First-principles data

| crystal | space group | system | theory | remark | result | experimental value |
|---|---|---|---|---|---|---|
| TiPdSi | F-43m | - | RPA@r2SCAN | - | ΔHf -0.6 eV atom⁻¹ | - |
| ε-Ni₃N | - | under biaxial strain of +2.4% in the (10-10) plane | r2SCAN+rVV10 | - | mean atomic volume 10 A^3/atom | - |
| L12 Pt₃Mn | - | +1.6% equibiaxial strain in (110), other strain components zero | PBEsol | without LO-TO splitting | highest-frequency Γ mode without LO–TO splitting 198 cm^-1 | - |
| CsCuCdTe2 | Cmme | - | r2SCAN | - | crystallographic density Dx 5.224 g/cm³; mean nearest-neighbour (NN) spacing 2.827 Å; cell length a 6.962 Å; lattice parameter b 15.45 Å; unit-cell parameter c 6.668 Å; mean first-shell distance at the Te site 2.435 Å | - |
| InGa4PSb4 | R3m | - | PET-OMat-S (machine-learned potential) | - | elastic stiffness c44 23.35 GPa; polycrystalline Poisson's ratio ν (Hill average) 0.265; empirical Vickers hardness estimate 3.761 GPa; polycrystalline longitudinal elastic wave velocity vl 3.891 km/s; polycrystalline shear wave velocity 2.201 km/s; Debye temperature from elastic constants 236.0 K | - |
| AlB₃P₂As₂ | P3m1, no. 156 | under biaxial strain of -2% in the (0001) plane | HSE06 | - | mean atomic volume 14 A^3/atom | - |
| GeSi₃ | P-3m1, no. 164 | - | vdW-DF3-opt2 | - | computed Eg 0.4 eV | - |
| TiCoSi | P-62m | - | SCAN+rVV10 | - | ΔHf -0.8 eV atom⁻¹ | - |
| SnZnCo₂ | Fm-3m, no. 225 | - | PET-OMat-S (machine-learned potential) | - | GH 47.23 GPa; Hill-averaged Young's modulus 127.8 GPa; elastic stiffness c11 169.9 GPa; elastic stiffness c12 132.4 GPa; elastic stiffness c44 86.07 GPa; polycrystalline Poisson's ratio ν (Hill average) 0.353 | - |
| CuLaMgP₂ | P3m1, no. 156 | under biaxial strain of -0.8% in the (11-20) plane | r2SCAN+SOC | - | mean atomic volume 20 A^3/atom | - |
| In2GaAlN4 | P3m1 | - | r2SCAN | - | computed Eg 0.8 eV | - |
| Ru₂W₂Ta | I4/mmm, no. 139 | - | HSE06 | - | computed Eg 0.0 eV | - |
| double perovskite NbScBa₂O₆ | - | - | PBEsol | - | computed Eg 2.8 eV | - |
| Mg₄Te₃S | P-43m, no. 215 | - | AM05 | - | effective mass of electrons 0.21 m₀ | - |
| Hf₃C₂N | P-3m1, no. 164 | - | HSE12s+SOC | - | mean atomic volume 12 A^3/atom | - |
| Zn₂Sr | I4₁/amd, no. 141 | - | r2SCAN+SOC | - | mean atomic volume 25 A^3/atom | Zn2Sr (Imma): volume 24.28 Å³/atom (diffraction) |
| Mg2SnGeN4 | Pmn21 | -1.5% uniaxial strain along [100], other dimensions held | r2SCAN | - | softest optical mode frequency at q = 0 (negative if unstable) 104.7 cm^-1; mean electronic dielectric constant ε∞ 5.057; polarization-averaged long-wavelength refractive index 2.249 | - |
| Zn₆CuPd₂ | P-62m, no. 189 | - | r2SCAN | - | DOS within ~0.2 eV of EF 0.245 states/eV per atom | - |
| ZnHg₂CdTe₄ | Cm, no. 8 | - | r2SCAN | - | ΔHf -0.4 eV atom⁻¹ | - |
| AuCu4Ag | F-43m | on the lattice of AuCu4In | HSE06 | - | softest optical mode frequency at q = 0 (negative if unstable) 50.22 cm^-1 | - |
| Cu₃AsSe₃S | R3m, no. 160 | - | r2SCAN | without LO-TO splitting | highest-frequency Γ mode without LO–TO splitting 296 cm^-1 | - |
| SnPb₂Cl₆ | R-3m, no. 166 | keeping the Pb₂SnBr₆ lattice | r2SCAN | doubtful: a control may not isolate what it is meant to, or may not be quite as described | computed Eg 2.5 eV | - |
| Ag2ZnI4 | I-4 | - | r2SCAN+SOC | - | ΔHf -0.6 eV atom⁻¹ | - |
| RuW₂Nb₂Ta | Cmmm, no. 65 | - | r2SCAN+SOC | - | DOS within ~0.2 eV of EF 0.777 states/eV per atom | - |
| GaCd₂CuS₄ | I-4, no. 82 | keeping the CuHg₂GaS₄ lattice | r2SCAN | - | softest optical mode frequency at q = 0 (negative if unstable) 62.75 cm^-1 | - |
| Cd₂MgBeSe₄ | P-42m, no. 111 | - | PBEsol | - | hole conductivity effective mass (directional harmonic mean) 0.343 m₀; GH 20.54 GPa; Hill-averaged Young's modulus 54.92 GPa; elastic stiffness c11 75.81 GPa; elastic stiffness c12 47.23 GPa; elastic stiffness c13 47.55 GPa | - |
| Au₂KRbSe₂ | P-3m1, no. 164 | keeping the RbKAg₂Se₂ lattice | r2SCAN | - | mean nearest-neighbour (NN) spacing 2.933 Å; ⟨d⟩ from the Au site to its 3 NNs 2.627 Å | - |
| Ga₂Ti₄VTa | I4/mmm, no. 139 | - | r2SCAN | without LO-TO splitting | highest-frequency Γ mode without LO–TO splitting 276 cm^-1 | - |
| SrCsAs | P4/nmm, no. 129 | - | PET-OMAD-S (machine-learned potential) | - | mean atomic volume 40 A^3/atom | - |
| GeSi₁₀C | P3m1, no. 156 | under biaxial strain of +1.5% in the (11-20) plane | PBEsol | - | mean atomic volume 19 A^3/atom | - |
| rock-salt TaC | - | under biaxial strain of +0.8% in the (110) plane | rev-vdW-DF2 | - | mean atomic volume 11 A^3/atom | unstrained TaC (Fm-3m): volume 11.04 Å³/atom (diffraction) |
| rock-salt BeTe | - | - | MACE-MPA-0 (machine-learned potential) | - | mean atomic volume 19 A^3/atom | - |